{"compound": "Mg2ZnO3", "space_group": "P-3m1", "method": "DFT (PBEsol)", "calculated VBM–CBM gap [eV]": 2.83}
{"compound": "In4P2AsSb", "space_group": "R3m", "method": "MACE-MPA-0 (machine-learned potential)", "G_VRH [GPa]": 20.51, "VRH Young's modulus [GPa]": 54.55, "elastic stiffness coefficient c11 [GPa]": 87.33, "elastic stiffness coefficient c12 [GPa]": 39.21, "elastic stiffness coefficient c13 [GPa]": 34.23, "elastic stiffness coefficient c33 [GPa]": 89.98}
{"compound": "InGaSe2", "space_group": "R3m, #160", "method": "PBE+D3", "G_VRH [GPa]": 15.58, "VRH Young's modulus [GPa]": 39.48, "elastic stiffness coefficient c11 [GPa]": 72.89, "elastic stiffness coefficient c12 [GPa]": 21.40, "elastic stiffness coefficient c13 [GPa]": 12.08}
{"compound": "KBiZr2O6", "space_group": "Pmm2, #25", "method": "r2SCAN meta-GGA", "remark": "doubtful", "electron effective mass m* [mₑ]": 1.26}
{"compound": "Sr2HfTiO6", "space_group": "P4/mbm", "method": "SevenNet-0 (machine-learned potential)", "ω_max(Γ) of the simulation cell [cm^-1]": 798.8, "ΔE relative to the I4/m configuration [meV per atom]": -2.293}
{"compound": "YbMn2Sb2", "space_group": "P-3m1, #164", "system": "(0001) biaxial strain, ε = -3%", "method": "DFT (PBE)", "remark": "doubtful: the average over energy may be far from the value at the Fermi level itself, and can even change the other way", "DOS within ~0.2 eV of EF [states/eV per atom]": 0.936}
{"compound": "Si2CGe", "space_group": "Cm, #8", "system": "ε_[100] = +1.2%, uniaxial", "method": "DFT (PBEsol)", "first-shell Ge bond distance (max.) [Å]": 2.448, "mean transverse normal strain [%]": -0.431}
{"compound": "Mg3Mn2O7", "space_group": "Cmc21", "method": "r2SCAN meta-GGA", "highest spin moment of any atom [Bohr magnetons]": 2.900}
{"compound": "KHF2", "space_group": "I4/mcm", "method": "DFT-LDA", "electron effective mass m* [mₑ]": 0.55}
{"compound": "bismuth antimonate (BiSbO4)", "space_group": "Cmmm, #65", "system": "(001) biaxial strain, ε = -0.8%", "method": "HSE06@PBE", "calculated Eg (direct) [eV]": 2.885}
{"compound": "WMoO6", "space_group": "P4/mmm, #123", "system": "under 5 GPa", "method": "r2SCAN meta-GGA", "volume [Å³ per atom]": 13.5}
{"compound": "HgSnN2", "space_group": "R3m, #160", "system": "ε_[11-20] = -2.4%, uniaxial", "method": "revPBE", "DOS within ~0.2 eV of EF [states/eV per atom]": 0.236, "⟨vF⟩ [10⁵ m/s]": 1.788, "energy difference ΔE with respect to the unstrained lattice [meV per atom]": 1.907, "stress along the uniaxial loading direction (positive for tension) [GPa]": -1.570}
{"compound": "cubic Hf3N4", "space_group": "I-43d", "method": "PET-OMat-S (machine-learned potential)", "volume [Å³ per atom]": 10.8, "lab value": "volume 10.75 Å³/atom (diffraction)"}
{"compound": "silicon(IV) selenide (SiSe2)", "space_group": "P63/mmc, #194", "method": "DFT (PBEsol)", "remark": "doubtful", "DOS within ~0.4 eV of EF [states/eV per atom]": 0.802}
{"compound": "TaNb5N6", "space_group": "P-62m", "system": "-1.6% biaxial strain in the (0001) plane", "method": "DFT-LDA", "DOS within ~0.4 eV of EF [states/eV per atom]": 0.188, "energy difference ΔE with respect to the unstrained lattice [meV per atom]": 13.39, "average in-plane stress (tensile positive) [GPa]": -12.93}
{"compound": "Cd2HfGeO6", "space_group": "R3, #146", "system": "under 4 GPa", "method": "HSE06@PBE", "calculated Eg (direct) [eV]": 3.895}
{"compound": "Sc2InGaSe6", "space_group": "R3, #146", "system": "(0001) biaxial strain, ε = +2%", "method": "SevenNet-0 (machine-learned potential)", "volume [Å³ per atom]": 25.0}
{"compound": "Cd2SeTe", "space_group": "R-3m, #166", "method": "DFT (PBE)", "volume [Å³ per atom]": 26.2}
{"compound": "alpha-zirconium", "system": "(10-10) biaxial strain, ε = +2%", "method": "DFT-LDA", "DOS within ~0.2 eV of EF [states/eV per atom]": 1.141, "⟨vF⟩ [10⁵ m/s]": 3.125}
{"compound": "InBiSe", "space_group": "P3m1, #156", "system": "(0001) biaxial strain, ε = +1.6%", "method": "PBE+D3(BJ)", "calculated VBM–CBM gap [eV]": 0.00}
{"compound": "Pt3IrAl4", "space_group": "R3, #146", "method": "DFT (PBE)", "volume [Å³ per atom]": 14.7}
{"compound": "Mo3Co", "space_group": "Cmmm, #65", "method": "SevenNet-l3i5 (machine-learned potential)", "wavenumber of the lowest-lying optical phonon at the Brillouin zone centre (negative if imaginary) [cm^-1]": 77.61}
{"compound": "Ta2NbTiN4", "space_group": "P3m1, #156", "method": "r²SCAN+SOC", "DOS within ~0.4 eV of EF [states/eV per atom]": 0.291}
{"compound": "MoSn2", "space_group": "P6422, #181", "method": "r2SCAN meta-GGA", "hole eff. mass (directional harmonic avg.) [mₑ]": 0.753}